{"compound": "Sr3LaFe4O12", "space_group": "Im-3m", "system": "neutral Sr vacancy, 40-atom cell", "method": "DFT-PBEsol", "remark": "doubtful", "spin polarisation near the Fermi level [%]": -30.57, "net spin moment of the cell [μB]": 25.96}
{"compound": "Ce2Pd2In", "space_group": "P4/mbm", "system": "Cd(In) defect, sublattice concentration 1/6", "method": "DFT-PBEsol", "spin polarisation near the Fermi level [%]": 23.38, "largest spin moment on one atom [μB]": 0.256}
{"compound": "Mo2V2S7Te", "space_group": "P3m1", "system": "neutral Te(S) defect (site 6 of 7), 36-atom simulation cell", "method": "DFT (r2SCAN)", "spin polarisation near the Fermi level [%]": -36.28, "net spin moment of the cell [μB]": 5.567, "largest spin moment on one atom [μB]": 0.970}
{"compound": "Ni5GeS2", "space_group": "I4/mmm", "system": "neutral Ni(Ge) defect, 32-atom simulation cell", "method": "hybrid DFT (HSE06)", "spin polarisation near the Fermi level [%]": 35.45, "largest spin moment on one atom [μB]": 1.317}
{"compound": "Ni13Au3", "space_group": "Amm2", "method": "DFT (LDA)", "remark": "doubtful: the average over energy may be far from the value at the Fermi level itself, and can even change the other way", "spin polarisation near the Fermi level [%]": -59.98}
{"compound": "Nb2Cu3Al", "space_group": "P63/mmc", "system": "(10-10) slab, 12.8 Å thick", "method": "DFT (r2SCAN)", "remark": "doubtful", "spin polarisation near the Fermi level [%]": -35.59}
{"compound": "Mn4N", "space_group": "Pm-3m", "system": "Bi substituting for Mn (12-fold site), 3.12% Bi", "method": "DFT-PBEsol", "remark": "doubtful: the cells may be in different spin or electronic states, so their differences needn't come from the stated change", "spin polarisation near the Fermi level [%]": -26.49, "net spin moment of the cell [μB]": 6.293, "largest spin moment on one atom [μB]": 3.034}
{"compound": "MnAuAg", "space_group": "I4mm", "system": "(110) surface, 11.8 Å film", "method": "MS-PBEl", "spin polarisation near the Fermi level [%]": -25.59, "largest spin moment on one atom [μB]": 4.297}
{"compound": "DyCuAs2", "space_group": "P4/nmm", "method": "hybrid DFT (HSE06)", "spin polarisation near the Fermi level [%]": 3.16, "largest spin moment on one atom [μB]": 5.023, "experiment": "ordered moment = 10 μB (ZrCuSi2 type, for Dy, 2.5 K, neutron powder diffraction)"}
{"compound": "InBi", "space_group": "P4/nmm", "system": "Mn(In) defect, sublattice concentration 1/16", "method": "r2SCAN+rVV10", "spin polarisation near the Fermi level [%]": 5.67, "net spin moment of the cell [μB]": 4.613, "largest spin moment on one atom [μB]": 4.537}
{"compound": "MgFe4Sn6", "space_group": "I-42m", "system": "(100) slab, 9.8 Å thick", "method": "HISS", "remark": "doubtful", "spin polarisation near the Fermi level [%]": 16.10}
{"compound": "Ni8Ge", "space_group": "I4/mmm", "method": "BEEF-vdW", "remark": "doubtful: the average over energy may be far from the value at the Fermi level itself, and can even change the other way", "spin polarisation near the Fermi level [%]": -37.52}
{"compound": "Co2Hf3Ge4", "space_group": "C2/m", "system": "Ga(Ge) defect (3-fold site), sublattice concentration 1/16", "method": "r2SCAN+rVV10", "spin polarisation near the Fermi level [%]": -8.08, "largest spin moment on one atom [μB]": 0.943}
{"compound": "CoCu3", "space_group": "C2/m", "system": "(010) slab, 4.9 Å thick", "method": "DFT (r2SCAN)", "remark": "doubtful", "spin polarisation near the Fermi level [%]": -16.60}
{"compound": "HfCo2Ga", "space_group": "P63/mmc", "system": "neutral Ga(i) defect, 32-atom simulation cell", "method": "DFT (r2SCAN)", "remark": "doubtful", "spin polarisation near the Fermi level [%]": -12.19, "largest spin moment on one atom [μB]": 1.413}
{"compound": "CaTi2O4", "space_group": "Cmcm", "system": "substitutional vanadium on the Ti site, sublattice concentration 1/12", "method": "DFT (r2SCAN)", "spin polarisation near the Fermi level [%]": -21.82, "net spin moment of the cell [μB]": 1.012, "largest spin moment on one atom [μB]": 2.015}
{"compound": "ScPdNi2", "space_group": "P4/mmm", "system": "Au(Pd) defect, sublattice concentration 1/8", "method": "DFT (r2SCAN)", "remark": "doubtful: the average over energy may be far from the value at the Fermi level itself, and can even change the other way", "spin polarisation near the Fermi level [%]": -55.20}
{"compound": "LiTl2TiCl6", "space_group": "R-3", "system": "neutral V(Li) defect, 40-atom simulation cell", "method": "hybrid DFT (HSE06)", "spin polarisation near the Fermi level [%]": 43.42, "net spin moment of the cell [μB]": 3, "largest spin moment on one atom [μB]": 0.853}
{"compound": "Nb2Co3Cu", "space_group": "R-3m", "system": "neutral V(Cu) defect, 24-atom simulation cell", "method": "hybrid DFT (HSE06)", "spin polarisation near the Fermi level [%]": 11.77, "largest spin moment on one atom [μB]": 2.069}
{"compound": "Hf3Ti2VN6", "space_group": "P3m1", "system": "neutral v(N) defect (site 4 of 6), 48-atom simulation cell", "method": "DFT (r2SCAN)", "spin polarisation near the Fermi level [%]": 25.82, "largest spin moment on one atom [μB]": 1.613}
{"compound": "CaFe2BiO6", "space_group": "R3", "method": "DFT-PBEsol", "remark": "doubtful", "spin polarisation near the Fermi level [%]": -55.04}
{"compound": "L12 TiPd3", "system": "Fe(Ti) defect, sublattice concentration 1/8", "method": "DFT-PBEsol", "spin polarisation near the Fermi level [%]": -27.24, "net spin moment of the cell [μB]": 4.583, "largest spin moment on one atom [μB]": 3.436}
{"compound": "NiO", "space_group": "Fm-3m", "system": "In substituting for Ni, 1 in 16", "method": "DFT-PBEsol", "remark": "not the ground state; doubtful", "spin polarisation near the Fermi level [%]": -23.31}
{"compound": "CrMn5Fe2", "space_group": "I4/mmm", "system": "neutral V(Cr) defect, 32-atom simulation cell", "method": "DFT (r2SCAN)", "remark": "doubtful", "spin polarisation near the Fermi level [%]": -36.02, "net spin moment of the cell [μB]": 79.43, "largest spin moment on one atom [μB]": 3.628}